Simulation summary

MnCdCl2 (manganese cadmium chloride) (C2/m)
functional: HSE06
remark: doubtful: it relaxed to a cell whose proportions differ from the given one's by over 8%
total magnetic moment per atom: 0.00 Bohr magnetons per atom

Na2Fe2OSe2 (I4/mmm)
functional: HSE06
total magnetic moment per atom: 1.14 Bohr magnetons per atom

double perovskite Ba2ErBiO6
functional: LDA+U
total magnetic moment per atom: 0.30 Bohr magnetons per atom

PtNi3O6 (platinum nickel oxide) (R3), (0001) biaxial strain, ε = +1%
functional: r2SCAN
total magnetic moment per atom: 0.00 Bohr magnetons per atom

VFeCoGe (vanadium iron cobalt germanide) (F-43m), in the VFeCoSi lattice
functional: LDA
total magnetic moment per atom: 0.47 Bohr magnetons per atom
lab value: unstrained VFeCoGe (alloy, Im-3m): saturation moment per atom = 0.4481 μB (100 K, magnetization isotherm to 3 T)

Pd4CuIn intermetallic (P3m1), in the Ag4CuIn lattice
functional: PBEsol
remark: doubtful
total magnetic moment per atom: 0.08 Bohr magnetons per atom

Ni2PbO4 (nickel lead oxide) (Fd-3m)
functional: WC
total magnetic moment per atom: 0.44 Bohr magnetons per atom

HfCo2Cu intermetallic (P4/mmm)
functional: rVV10
total magnetic moment per atom: 0.18 Bohr magnetons per atom

MnPtNi4 intermetallic (Cmmm), uniaxially strained by +1.5% along [100], zero transverse strain
functional: HSE06
total magnetic moment per atom: 1.34 Bohr magnetons per atom

Ba2CuTeO6 (I4/mmm)
functional: HSE06
total magnetic moment per atom: 0.10 Bohr magnetons per atom

BaSrCrTaO6 (F-43m), at a pressure of 8 GPa
functional: AM05
remark: not the ground state
total magnetic moment per atom: 0.30 Bohr magnetons per atom

Mn2CoSn intermetallic (F-43m), -1.2% uniaxial strain parallel to [111]
functional: r2SCAN
total magnetic moment per atom: 2.25 Bohr magnetons per atom
lab value: unstrained Mn2CoSn (F-43m): saturation moment per atom = 0.745 μB (polycrystal, 5 K, SQUID)

MnCu8 intermetallic (I4/mmm), in the MnPt8 lattice
functional: rev-vdW-DF2
total magnetic moment per atom: 0.47 Bohr magnetons per atom

AgNi2VS4 (silver nickel vanadium sulfide) (P-42m), +2.4% uniaxial strain parallel to [110]
functional: PBEsol
total magnetic moment per atom: 0.19 Bohr magnetons per atom

SrMnAs (strontium manganese arsenide) (P4/nmm)
functional: BEEF-vdW
remark: not the ground state
total magnetic moment per atom: 0.67 Bohr magnetons per atom

MnGa2O4 (manganese gallium oxide) (I-4)
functional: EV93
total magnetic moment per atom: 0.71 Bohr magnetons per atom

full-Heusler CrCo2Al
functional: PBEsol
total magnetic moment per atom: 0.75 Bohr magnetons per atom
lab value: saturation moment per atom = 0.388 μB

GdCuMnGe2 (gadolinium copper manganese germanide) (I-4m2), (100) biaxial strain, ε = -3.6%
functional: PBEsol
total magnetic moment per atom: 2.01 Bohr magnetons per atom

Fe2Ga2S5 (iron gallium sulfide) (P-3m1), -1.2% uniaxial strain parallel to [11-20]
functional: PBEsol+SOC
remark: not the ground state
total magnetic moment per atom: 0.82 Bohr magnetons per atom

BaMn2P2 (P-3m1)
functional: PBEsol
total magnetic moment per atom: 0.71 Bohr magnetons per atom

1T-VTe2
functional: MS0
total magnetic moment per atom: 0.45 Bohr magnetons per atom

CaCo2O6 (calcium cobalt oxide) (P-31m)
functional: PBEsol
total magnetic moment per atom: 0.44 Bohr magnetons per atom

Ni4Ag intermetallic (Immm)
functional: GAM
total magnetic moment per atom: 0.51 Bohr magnetons per atom

L10 NiPt (P4/mmm)
functional: PBEsol
total magnetic moment per atom: 0.47 Bohr magnetons per atom
lab value: NiPt (disordered, Fm-3m): saturation moment per atom = 0.25 μB (disordered, vibrating sample magnetometer)

PrOF (P4/nmm)
functional: r2SCAN
total magnetic moment per atom: 0.67 Bohr magnetons per atom

CrSn4 intermetallic (Im-3m), in the CrAl4 lattice
functional: AM05
total magnetic moment per atom: 0.31 Bohr magnetons per atom

NbVF6 (niobium vanadium fluoride) (I4/mmm), uniaxially strained by +1% along [110], zero transverse strain
functional: LDA
total magnetic moment per atom: 0.00 Bohr magnetons per atom

VPd3 intermetallic (Fmmm)
functional: mBEEF
total magnetic moment per atom: 0.39 Bohr magnetons per atom

Cu2NiSnO4 (copper nickel tin oxide) (P2/m)
functional: revPBE0
total magnetic moment per atom: 0.25 Bohr magnetons per atom

GdScO2 (gadolinium scandium oxide) (R-3m), at a pressure of 4 GPa
functional: r²SCAN50
total magnetic moment per atom: 1.75 Bohr magnetons per atom

MgTaCo2 intermetallic (P4/mmm), (001) biaxial strain, ε = -0.8%
functional: r²SCAN+SOC
total magnetic moment per atom: 0.33 Bohr magnetons per atom

Fe4Pt5 intermetallic (I4/mmm)
functional: r2SCAN
total magnetic moment per atom: 1.66 Bohr magnetons per atom